Computed values

vanadium manganese phosphide VMnP (P4/nmm), (100)-oriented surface, 8.7 Å film by PBE (remark: doubtful) → work function Φ 4.31 eV
HfTaNbC3 (Imm2), (010) surface, 6.7 Å film by PBEsol → work function Φ 3.38 eV
titanium tungsten silicide TiWSi4 (F222), (110)-oriented surface, 4.0 Å film by optB88-vdW → work function Φ 4.32 eV
HfPdSi (Pnma), (010) surface, 7.7 Å film by revPBE → work function Φ 4.20 eV
Ge2Al2S5 (P-3m1), atomically thin sheet, 2 layers by r2SCAN (remark: doubtful) → work function Φ 5.41 eV
Ag-Zn compound Ag3Zn (Pm-3m), (111)-oriented surface, 4.6 Å film by PBEsol → work function Φ 4.66 eV
platinum telluride PtTe (R-3m), atomically thin sheet, 1 layer by LDA → work function Φ 4.81 eV
B27 titanium monosilicide(001) slab, 5.0 Å film by LDA → work function Φ 4.28 eV
C7Si(11-20) slab (P3m1), 4.0 Å film by PBE → work function Φ 4.99 eV
Ta3Se5S, atomically thin sheet by PBEsol → work function Φ 5.59 eV
3R-TaS2 (R3m), sheet, 1 layer by r2SCAN → work function Φ 6.03 eV [expt.: TaS2 (P63/mmc): work function = 5.6 eV]
Co-Ag-Al compound CoAgAl2 (P4/mmm), (110)-oriented surface, 6.0 Å film by PBEsol → work function Φ 4.79 eV
CoNiGeSi3(11-20) slab (R3m), 5.7 Å film by PBEsol → work function Φ 4.88 eV
Al-Ni compound Al3Ni2, film with its surfaces parallel to the (0001) planes, about 10 Å thick, with Pt for the outermost Al by PW91 → work function Φ 4.12 eV
NbTa (Cmmm), (100) surface, 6.5 Å film by PBEsol → work function Φ 3.79 eV
Na-Li-Sc compound NaLi6Sc (R-3m), (10-10)-oriented surface, 4.3 Å film by RPBE → work function Φ 2.14 eV
Na-Au compound Na2Au (I4/mcm), (101)-oriented surface, 8.7 Å film by vdW-DF-cx → work function Φ 2.38 eV
Re (rhenium) (P63/mmc), (0001)-oriented surface, 4.5 Å film by WC → work function Φ 4.89 eV [expt.: Re (hcp, P63/mmc): work function = 5.5 eV ((0001) face, highest reported value)]
NiAs-type titanium monosulfide(10-10) slab, 11.1 Å film by PBE → work function Φ 3.71 eV
B2NP(11-20) slab (R3m), 4.3 Å film by PBEsol → work function Φ 5.50 eV
Ru-Ir compound RuIr (P4/mmm), (110)-oriented surface, 9.6 Å film by PBE → work function Φ 5.22 eV
WCu (P4/nmm), (100) surface, 4.8 Å film by PBEsol → work function Φ 3.98 eV
MnP-type CrP (Pnma), (100) surface, 5.3 Å film by optB88-vdW (remark: doubtful) → work function Φ 5.09 eV
HfTiSi2 (Pmc21), (010) surface, 15.3 Å film by PBEsol → work function Φ 3.98 eV
NiSi2, (111) film, about 9 Å thick, with V for the outermost Si by PBEsol → work function Φ 4.00 eV
ordered TiGa0.5Al0.5(110) slab (P4/mmm), 6.0 Å film by PBEsol → work function Φ 4.11 eV
AgCl (silver chloride), film with its surfaces parallel to the (001) planes, about 11 Å thick, with Au for the outermost Ag by r²SCAN+D4 → work function Φ 5.29 eV
HfSeTe (P3m1), atomically thin sheet, 2 layers by PW91 (remark: doubtful) → work function Φ 4.90 eV
NbSSe (R3m), atomically thin sheet, 4 layers by vdW-DF-cx (remark: doubtful) → work function Φ 5.87 eV
HfC (hafnium carbide), film with its surfaces parallel to the (001) planes, about 9 Å thick, with Zr for the outermost Hf by PBEsol → work function Φ 3.91 eV
orthorhombic platinum silicide(001) slab (Pnma), 11.9 Å film by PBEsol → work function Φ 4.77 eV [expt.: PtSi (Pnma): work function = 5.4 eV (approximate mid-value of reported values)]
Rh-Al compound RhAl3 (Pm-3m), (111)-oriented surface, 13.3 Å film by PBEsol → work function Φ 4.37 eV